DFT results

dhcp Al (space group P63/mmc) by PBE+D3(BJ) -> mean atomic volume 15.9 Å³ per atom [measured: Al (Fm-3m): volume 16.60 Å³/atom (diffraction)]
gold(III) oxide (Au₂O₃) (space group #43), +2.4% uniaxial strain parallel to [001] by DFT-PBEsol -> CBM effective mass 0.95 m_0
Ge₂Zn₃ (space group #127), P = 4 GPa by DFT-PBE -> mean atomic volume 17.1 Å³ per atom
YScInN3 (space group P3m1), +1.6% biaxial strain in the (10-10) plane by WC -> theoretical direct gap Eg,dir 1.885 eV